Simulation summary

Formula	Space group	Case	Method	Result	expt.
monoclinic Zn3Hg2S2Se3	Cm	neutral Hg vacancy (next to 1 S and 3 Se), 30-site supercell, all Δμ = 0 relative to the elemental phases	MACE-MPA-0 (machine-learned potential)	energy of formation 1.18 eV	-
hexagonal BN	P-6m2	-	HSE06@PBE	calculated energy gap 5.68 eV	optical gap 6.04 eV (deep-UV cryogenic micro-photoluminescence of the exciton)
LaYAl2O6	R32	Bi substituting for Y, 1 in 4	PBE	substitution energy 6.11 eV	-
rhombohedral Hg2MgLi4Ge (11-20) surface	R3m	slab thickness = 4.6 Å	PBEsol	average DOS within approximately ±0.2 eV of the Fermi level 0.387 states/eV per atom	-